Calculated properties

| formula | symmetry | case | theory | remark | result | observed |
|---|---|---|---|---|---|---|
| tetragonal RbNaHI | P4mm | - | GW (G0W0 from LDA) | - | computed smallest direct gap 5.641 eV | - |
| tetragonal SnSi11 | P-4m2 | - | GFN1-xTB (tight binding) | doubtful: the gap is so narrow that the bands may be inverted | hole mass (harmonic mean over directions) 0.267 m_e | - |
| orthorhombic Ga3AlB2N6 | Amm2 | - | vdW-DF | - | computed band gap 2.38 eV | - |
| tetragonal Sr2HfTiO6 | I4/m | - | DFT (PBE) | doubtful: it includes the strain energy of another functional's geometry | formation energy -3.24 eV/atom | - |
| tetragonal ordered W0.5Mo0.5Co3 | P4/mmm | - | DFT (PBE) | doubtful | volume 11.5 Å³/atom | - |
| rhombohedral MgZnSi2O6 | R3 | - | SevenNet-0 (machine-learned potential) | without LO-TO splitting | highest zone-center phonon frequency 771 cm-1 | - |
| rhombohedral Sc2InHf2N5 | R-3m | +1% uniaxial strain along [11-20] | DFT (PBE) | - | lattice constant c 43.36 Å; density 7.944 g/cm³; mean distance to the nearest neighbour 2.267 Å; shortest distance from Sc to its first shell of neighbours 2.264 Å; longest distance from Sc to its first shell of neighbours 2.287 Å; mean transverse strain -0.196 % | - |
| monoclinic HfTi5C2N2 | C2 | - | MACE-MPA-0 (machine-learned potential) | - | shear modulus (Hill average) 102.1 GPa; Young's modulus (Hill average) 262.5 GPa; Poisson's ratio (Hill average) 0.285; longitudinal speed of sound in a polycrystal 7.254 km/s; transverse speed of sound in a polycrystal 3.975 km/s; elastic Debye temperature 575.2 K | - |
| La2ScBiO6 | R3 | - | SevenNet-0 (machine-learned potential) | - | volume 15.8 Å³/atom | - |
| orthorhombic ordered Ge0.5Si0.5O2 | Cmmm | +1% biaxial strain in the (100) plane | DFT (PBE) | - | lowest optical phonon at the zone centre (negative if imaginary) 188.8 cm⁻¹; mean electronic relative permittivity 4.020 | - |
| monoclinic ZnSnO2 | Pm | - | DFT (PBE) | - | mean electron effective mass 0.41 m_e | - |
| CdI2-type magnesium bromide | - | +1% biaxial strain in the (0001) plane, other dimensions held | PBE+D3(BJ) | - | lowest optical phonon at the zone centre (negative if imaginary) 93.22 cm⁻¹; mean electronic relative permittivity 3.392; long-wavelength refractive index (mean over directions) 1.842; birefringence (extraordinary less ordinary index) -0.099 | - |
| trigonal Co2Ag2AlAs | P3m1 | +1.5% uniaxial strain along [0001] | PET-OMat-S (machine-learned potential) | - | volume 15.4 Å³/atom | - |
| trigonal Ga6NAs5 | P3m1 | - | GFN1-xTB (tight binding) | - | elastic constant C44 23.42 GPa; Poisson's ratio (Hill average) 0.309; Vickers hardness (empirical estimate) 4.020 GPa; longitudinal speed of sound in a polycrystal 4.367 km/s; transverse speed of sound in a polycrystal 2.294 km/s; elastic Debye temperature 272.3 K | - |
| monoclinic SnGeSi2O8 | C2 | -2% biaxial strain in the (010) plane | DFT (PBE) | - | computed smallest direct gap 3.309 eV | - |
| tetragonal BaCaTi2O6 | P4/mmm | +3% biaxial strain in the (001) plane, other dimensions held | DFT (PBEsol) | doubtful | energy relative to the unstrained cell 26.31 meV/atom | - |
| Cs2Sn2Br3I3 | Cmmm | -0.5% uniaxial strain along [100] | r2SCAN meta-GGA | - | volume 43.8 Å³/atom | - |
| orthorhombic TiIrSi2 | Pmmm | - | DFT (PBEsol) | - | density of states within about 0.2 eV of the Fermi level 0.541 states/eV per atom; mean Fermi velocity 4.314 10⁵ m/s; shear modulus (Hill average) 35.81 GPa; Young's modulus (Hill average) 101.5 GPa; Poisson's ratio (Hill average) 0.417; longitudinal speed of sound in a polycrystal 5.249 km/s | - |
| trigonal Cs2PdC2 | P-3m1 | - | DFT (PBEsol) | - | lowest optical phonon at the zone centre (negative if imaginary) 26.11 cm⁻¹; mean electronic relative permittivity 5.462; long-wavelength refractive index (mean over directions) 2.337 | - |
| rhombohedral Bi8Te9 | R-3m | +2% biaxial strain in the (0001) plane, other dimensions held | rVV10 | - | energy relative to the unstrained cell 7.613 meV/atom; mean in-plane stress, positive in tension 1.612 GPa | - |
| Ga2AlP3 | I-4m2 | - | DFT (PBE) | - | elastic constant C33 124.5 GPa; elastic constant C44 62.72 GPa; Poisson's ratio (Hill average) 0.238; Vickers hardness (empirical estimate) 7.505 GPa; longitudinal speed of sound in a polycrystal 6.487 km/s; transverse speed of sound in a polycrystal 3.801 km/s | - |
| Ca2LuTaO6 | P4/mmm | - | DFT (PBE) | doubtful | volume 13.8 Å³/atom | - |
| orthorhombic Hf2TiWO8 | Pmmm | +1.6% uniaxial strain along [100] | MACE-MPA-0 (machine-learned potential) | - | energy relative to the unstrained cell 2.596 meV/atom; uniaxial stress, positive in tension 4.259 GPa | - |
| HfSnO4 | P21/c | - | r2SCAN meta-GGA | - | computed smallest direct gap 3.326 eV | - |
| hexagonal SbVS4 | P-6m2 | on the lattice of SbNbS4 | rVV10 | - | elastic constant C13 16.10 GPa; elastic constant C33 29.77 GPa; elastic constant C44 2.73 GPa; largest spin moment on one atom 0.982 μB | - |
| monoclinic Li2CuO2 (lithium cuprate) | C2/c | -0.5% uniaxial strain along [100] | SevenNet-0 (machine-learned potential) | - | volume 10.7 Å³/atom | unstrained Li2CuO2 (Immm): volume 9.80 Å³/atom (diffraction) |
| orthorhombic TiMo3S8 | Imm2 | - | PBE+D3(BJ) | - | density of states within about 0.4 eV of the Fermi level 0.301 states/eV per atom | - |
| rhombohedral Pb2HfZrO6 | R3m | - | DFT (PBEsol) | - | volume 14.3 Å³/atom | - |
| tetragonal Ba2CaReS6 | I4/m | - | DFT (PBEsol) | - | formation energy -1.30 eV/atom | - |
| cubic WS3 (tungsten trisulfide) | Pm-3m | - | DFT (PBEsol) | - | density 4.657 g/cm³; mean distance to the nearest neighbour 2.320 Å; lattice constant a 4.639 Å; mean distance from the S site to its 2 nearest neighbours 2.320 Å | - |
| Be3ZnO4 | I-42m | - | HSE06@PBE | - | computed band gap 6.17 eV | - |
| cubic Cr4GaSe8 | F-43m | on the lattice of Mo4GaSe8 | DFT (PBEsol) | - | net magnetic moment 0.83 μB/atom | - |